PBE+D3(BJ) gives a neutral S vacancy (site 3 of 3) in NbWS3Te [P3m1] (24-atom cell) an average outward relaxation of the first-neighbor shell around the defect of -0.036 Å and a max. displacement of host atoms of 0.039 Å. GGA-PBE gives a (010) slab of HfSi₂Ti [P2₁/m] (slab thickness = 5.5 Å) (remark: doubtful: it includes the strain energy of another functional's geometry) a surface energy γ of 1.88 J/m². MACE-MPA-0 (machine-learned potential) predicts that a (112̄0) slab of wurtzite InSb (slab thickness = 9.1 Å) has a surface energy γ of 0.35 J/m². GGA-PBEsol predicts that CaS₂Se₂Sn₃ [P4/mmm] has an E_f of -0.86 eV/atom. GGA-PBEsol gives a neutral vacancy on the Y sublattice in Al₂LaO₆Y [Imm2] (supercell of 40 atoms) a net magnetic moment of the simulation cell (spin only) of 2.939 μB and a largest on-site spin moment of 0.251 μB. rev-vdW-DF2 gives a neutral vacancy on the Te sublattice in PtTe [R3̄m] (supercell of 28 atoms) a near-Fermi-level density of states (DOS, window half-width ≈ 0.4 eV) of 0.501 states/eV per atom. HSE06 predicts that a 2D sheet of BiSbSeTe₂ [R3m] (1-layer) has a theoretical VBM–CBM gap of 1.14 eV. GGA-PBEsol gives N₃NbTi₂ [Immm] a near-Fermi-level density of states (DOS, window half-width ≈ 0.2 eV) of 0.403 states/eV per atom. GGA-PBE gives a (100) slab of GeO₄Si [Cmmm] (slab thickness = 9.2 Å) a surface energy γ of 1.08 J/m². AM05 predicts that substitutional Ni on the Co site in CoTe₂ [Pnnm] (1/8 substitution) (remark: doubtful: it includes the strain energy of another functional's geometry) has a ΔE_sub of 0.06 eV. GGA-PBE predicts that a (001)-oriented film of In (ca. 9 Å thick, outermost indium exchanged for gold) (remark: doubtful) has a near-Fermi-level density of states (DOS, window half-width ≈ 0.2 eV) of 0.330 states/eV per atom. GGA-PBE predicts that a (112̄0) slab of AlBiGaSb [R3m] (slab thickness = 9.0 Å) has a valence band maximum below the vacuum level of 4.41 eV. GGA-PBEsol gives a neutral Ti vacancy (next to 3 C) in Ti4In2CN [P-3m1] (32-atom cell) an average outward relaxation of the first-neighbor shell around the defect of 0.082 Å and a max. displacement of host atoms of 0.082 Å. MACE-MPA-0 (machine-learned potential) gives a neutral native C interstitial in C₄HfNb₃ [R3̄m] (32-atom supercell, elemental reference states) a ΔEf of 4.48 eV. In experiments on GeS2 (amorphous), the optical gap is 3.15 eV. rev-vdW-DF2 predicts that tetragonal GeS2 [I-42d] has a theoretical VBM–CBM gap of 2.40 eV. Measurements on bulk LiNbO3 (R3c) find a band gap of 3.95 eV (optical absorption). GGA-PBE predicts that a (112̄0) slab of ferroelectric LiNbO₃ [R3c] (slab thickness = 10.4 Å) has a theoretical VBM–CBM gap of 3.15 eV. r²SCAN gives filled skutterudite Fe₄LaSb₁₂ (remark: doubtful) a near-Fermi-level density of states (DOS, window half-width ≈ 0.4 eV) of 0.272 states/eV per atom and a spin polarisation in the vicinity of the Fermi level of -75.32 %. LDA gives a 2D sheet of Sb₂SeTe₂ [Pm] (1-layer) (remark: doubtful) a CBM depth below vacuum of 4.71 eV. PET-OMAD-S (machine-learned potential) gives a (112̄0) slab of MgN₂Sn [R3m] (slab thickness = 5.1 Å) a surface energy γ of 1.48 J/m². As measured, InNSc3 (Pm-3m) has a volume of 17.60 Å³/atom (diffraction). PET-OMAD-S (machine-learned potential) gives antiperovskite InNSc₃ [Pm3̄m] an average volume per atom of 17.2 A^3/atom. r²SCAN gives the (10-10) surface of L11 NiCu [R-3m] (5.0 Å film) a theoretical VBM–CBM gap of 0.00 eV. GGA-PBE predicts that a (112̄0) slab of AlAsIn₂P₂ [P3m1] (slab thickness = 8.3 Å) has a valence band maximum below the vacuum level of 5.32 eV. LDA gives the (001) surface of rutile VO2 [P42/mnm] (7.0 Å film) (remark: doubtful) a surface energy γ of 1.81 J/m². As measured, Fe (Im-3m) has a mean surface energy of 2.1 J/m² (generally measured just below the melting point). EAM (force field) predicts that a (111) slab of Fe [Fm3̄m] (slab thickness = 9.8 Å) has a surface energy γ of 1.43 J/m².